According to Stillinger-Weber (force field), ordered Hg0.75Zn0.25Se (I-42m) has a V/N of 26.7 Å³ per atom. At the PBEsol+DMFT level, a Zr dopant on a Ti site (Zr_Ti) in Heusler AlCo2Ti (1 in 8) shows a maximum PM-phase persistent d-shell moment of 0.343 Bohr magnetons and a largest equal-time local magnetic moment of any d shell of 1.581 Bohr magnetons. According to PBEsol, a (10-10) film of La3Pt2NiSn3 (about 13 Å thick (on the ordered crystal's own axes), with Lu for the outermost La) has an avg. NN distance r_NN of 2.810 Å, a vertical distance between the top and bottom atoms of 11.12 Å and a nearest-neighbour separation between a substitutional atom and the host film of 2.786 Å. At the HSE12 level, the (100) Ga5Co2Sr surface (Immm) (4.0 Å film) shows a work function of 3.21 eV. According to PBEsol, a neutral Mg vacancy (site 3 of 3) in CaMg6ZnO8 (P4/mmm) (32-atom cell, from the pure elements) has an E_f of 7.86 eV. According to r2SCAN, BiCa2Sb2 (C2/m) has an electronic density of states near the Fermi level (within about 0.4 eV) of 0.393 states/eV per atom. According to SevenNet-0 (machine-learned potential), V3K2RbCl18 (Imm2) has a compression modulus of 9 GPa. As measured, GaMg2 (P-62c) has a volume of 20.15 Å³/atom (diffraction). At the optB86b-vdW level, GaMg2 (P63/mmc) shows a V/N of 20.4 Å³ per atom.